DFT results

formula; space group; case; method; result; measured
GaAlSb2; P-4m2; -; PBE; "lattice constant a 4.405 Å; lattice constant c 6.215 Å; density 4.685 g/cm³; mean distance to the nearest neighbour 2.695 Å"; -
ordered In₀.₄Ga₀.₆P₀.₄As₀.₆; Imm2, no. 44; -; PBE; "lattice constant a 4.117 Å; lattice constant b 4.117 Å; lattice constant c 29.24 Å; density 4.862 g/cm³; mean distance to the nearest neighbour 2.493 Å"; -
ordered ZnS₀.₅Se₀.₅; P3m1, no. 156; -; PBEsol; "lattice constant a 3.879 Å; lattice constant c 19.06 Å; density 4.851 g/cm³; mean distance to the nearest neighbour 2.359 Å"; -
ordered Ta₀.₅Nb₁.₅CN; Pmm2, no. 25; -0.75% equibiaxial strain in (100); PBE; "lattice constant a 3.067 Å; lattice constant b 5.415 Å; lattice constant c 5.222 Å; density 9.796 g/cm³; mean distance to the nearest neighbour 2.203 Å; shortest distance from C to its first shell of neighbours 2.201 Å"; -
Ga1 Lu1 O3; C2/m, no. 12; -; PBE; "lattice constant a 11.35 Å; lattice constant b 3.230 Å; lattice constant c 6.966 Å; density 7.887 g/cm³; mean distance to the nearest neighbour 2.005 Å; β of the conventional cell 105.2 °"; Ga1 Lu1 O3 (phase not stated): density 8.8 g/cm³
D022 TaPd₃; -; -; PBE; "lattice constant a 3.928 Å; lattice constant c 8.064 Å; density 13.35 g/cm³; mean distance to the nearest neighbour 2.778 Å"; a = 3.88, c = 7.978 Å (diffraction)
Cu8 Gd1 Ti4; I4/mmm, no. 139; -; PBE+U; "lattice constant a 8.787 Å; lattice constant c 5.049 Å"; -
B5 Ga1 N4 P2; Cm, no. 8; at 1 GPa; PBE+D3(BJ); "lattice constant a 14.68 Å; lattice constant b 2.803 Å; lattice constant c 8.763 Å; density 2.825 g/cm³; mean distance to the nearest neighbour 1.569 Å; shortest distance from Ga to its first shell of neighbours 1.819 Å"; -